PBEsol run on HfZr2TiO8 in #82 (remark: doubtful) finished: conduction-band effective mass = 2.75 m₀
PBEsol run on VZrRuN3 in #174 finished: atomic volume = 10.4 Å³ per atom
RPBE run on SnGe2Se2Te in P-3m1 (remark: doubtful: it includes the strain energy of another functional's geometry) finished: heat of formation = -0.15 eV per atom
PBEsol run on platinum in #225, +1.6% biaxial strain parallel to (001) finished: computed energy gap = 0.00 eV; vs lab value: unstrained Pt (Fm-3m): band gap 0 eV (a metal, no gap)
MACE-MPA-0 (machine-learned potential) run on In2Al3P2As3 in #160 finished: bulk modulus B_0 = 72 GPa
PBE run on In5S5Cl in #11 finished: unit-cell parameter a = 9.074 Å, b-axis length = 3.984 Å, length of lattice vector c = 15.36 Å, ρ_calc = 4.614 g/cm^3, average nearest-neighbor distance = 2.659 Å, lattice parameter β (conventional cell) = 94.07 deg; vs lab value: a = 8.927, b = 3.906, c = 14.951 Å (X-ray diffraction, on the paper's own axes)
Stillinger-Weber (force field) run on ordered HgS0.6Se0.4 in #8 finished: G_VRH = 21.85 GPa, isotropic Young's modulus in the Voigt–Reuss–Hill (VRH) scheme = 58.58 GPa
PBEsol run on Ga2PAs in P-4m2, on the lattice of In2PAs (remark: without LO-TO splitting) finished: maximum zone-center phonon frequency (no LO-TO splitting) = 248 cm⁻¹
SevenNet-l3i5+D3(BJ) (machine-learned potential) run on lithium metatantalate in #62 finished: atomic volume = 10.1 Å³ per atom; vs lab value: LiTaO3 (R3c): volume 10.56 Å³/atom (diffraction)
r²SCAN+D3(BJ) run on silver monoiodide in #225 finished: atomic volume = 27.9 Å³ per atom; vs lab value: AgI (P6mm): volume 34.45 Å³/atom (diffraction)
PBEsol run on diamond (carbon) (remark: without LO-TO splitting) finished: maximum zone-center phonon frequency (no LO-TO splitting) = 1304 cm⁻¹; vs lab value: highest zone-centre phonon 1332 cm⁻¹ (diamond, single crystal, Raman)
PBE run on ordered Ge0.5Si0.5O2 in #8, -1% biaxial strain parallel to (100) finished: atomic volume = 18.9 Å³ per atom
PBE run on Li2CoNiO4 in P-3m1 finished: electronic density of states near the Fermi level (within about 0.2 eV) = 0.492 states/eV per atom, spin polarization near the Fermi level = 78.98 %, maximum site-projected spin moment = 0.781 Bohr magnetons
Stillinger-Weber (force field) run on ordered Hg0.5Zn0.5S in #156 (remark: without LO-TO splitting) finished: maximum zone-center phonon frequency (no LO-TO splitting) = 449 cm⁻¹
r²SCAN+rVV10 run on D022 VPt3 (remark: not the ground state) finished: net magnetization = 0.26 μB per atom; vs lab value: saturation moment per atom 0.025 μB (4.2 K, high-field magnetization to 150 kOe)
PBEsol run on NbGeO4 in Pc, on the lattice of NbZrO4 finished: electronic density of states near the Fermi level (within about 0.4 eV) = 0.273 states/eV per atom
HSE06 run on La2CoSnO6 in #225, external pressure of 2.5 GPa finished: net magnetization = 0.10 μB per atom
PBEsol run on SrNb2C2 in P2/m finished: atomic volume = 17.0 Å³ per atom
PBE+D3 run on Al2PAs in R3m finished: directionally averaged hole effective mass (harmonic mean) = 0.282 m₀, G_VRH = 44.55 GPa, isotropic Young's modulus in the Voigt–Reuss–Hill (VRH) scheme = 112.0 GPa, elastic constant C11 = 144.7 GPa, elastic constant C12 = 47.31 GPa
MEAM (force field) run on NiCu5 in #123, ε_[100] = -0.5%, uniaxial finished: atomic volume = 11.6 Å³ per atom
PBEsol run on barium aluminum niobate in #225 finished: heat of formation = -3.06 eV per atom
LDA run on InCrF4 in #215 finished: atomic volume = 19.1 Å³ per atom
mBJ run on MgCd2Zn2S5 in #160, external pressure of 2 GPa finished: directionally averaged hole effective mass (harmonic mean) = 0.734 m₀
PBE run on YScAlInN4 in #8, ε_[001] = -2.4%, uniaxial finished: atomic volume = 12.1 Å³ per atom
PBE run on GeSi5N8 in Pm, -1.6% biaxial strain in the (001) plane finished: largest N–ligand distance in the first coordination shell = 1.836 Å
PBE run on B32 lithium aluminide finished: electronic density of states near the Fermi level (within about 0.2 eV) = 0.179 states/eV per atom, Fermi-surface average of v_F = 5.533 10⁵ m/s
PBE run on ordered Hg0.5Zn0.5Se in #156 finished: atomic volume = 27.0 Å³ per atom
PBE run on tungsten diphosphide in #12 finished: electronic density of states near the Fermi level (within about 0.2 eV) = 0.267 states/eV per atom
LDA run on MgS in P63mc finished: atomic volume = 22.4 Å³ per atom; vs lab value: MgS (Fm-3m): volume 17.61 Å³/atom (diffraction)
PBEsol run on Ga3BAs4 in #160 finished: atomic volume = 20.8 Å³ per atom
PBEsol run on TaNbCN in P3m1, +1.2% biaxial strain in the (0001) plane finished: atomic volume = 10.9 Å³ per atom
PBEsol run on face-centered cubic nickel (remark: doubtful) finished: ρ_calc = 9.358 g/cm^3; vs lab value: density 8.9 g/cm³ (fcc, 298 K)